Computed values

| Crystal | Symmetry | System | expt. | Method | Remark | Result |
|---|---|---|---|---|---|---|
| NiPS(010) slab | P21/c | 10.9 Å thick | - | r2SCAN+rVV10 | - | E_vac − EF 5.45 eV |
| ZnP2O4H4 | Pmma | neutral P interstitial, supercell of 44 atoms | - | r2SCAN+D3(BJ) | - | cell spin magnetic moment 1 μB |
| MnSbTe(001) slab | P21/c | 5.9 Å thick | - | PBEsol+SOC | - | magnetic moment per atom 0.82 μB per atom |
| Pb4MgSe3S2 | P1 | - | - | PET-MAD-S 1.6 (machine-learned potential) | - | cell volume per atom 27.0 Å3/atom |
| La2ZrPd9 | P4/mmm | neutral Pd interstitial, 24-atom cell | - | SG4 | - | average DOS within approximately ±0.4 eV of the Fermi level 0.241 states/eV per atom |
| MnTiF6 | Fm-3m | - | - | HISS | doubtful | directional harmonic mean hole mass ⟨1/mh*⟩⁻¹ 1.509 m_0 |
| ordered Ga0.4Al0.6N | R3m | neutral N vacancy (site 1 of 5), supercell of 40 atoms | Ga0.4Al0.6N (alloy, P63mc): band gap = 5.0 eV (film, 10 K, band-edge photoluminescence peak) | hybrid DFT (HSE06) | doubtful: the k-mesh, or the interpolation on it, may be too coarse | theoretical widest DOS gap near the Fermi level EF 2.068 eV; cell spin magnetic moment 0.500 μB; maximum local spin moment 0.072 μB |
| Sn2Si4C3Ge3 | P1 | neutral C vacancy (next to 3 Si), 24-atom simulation cell, with respect to the elemental phases | - | DFT (LDA) | doubtful: it includes the strain energy of another functional's geometry | formation enthalpy -1.23 eV |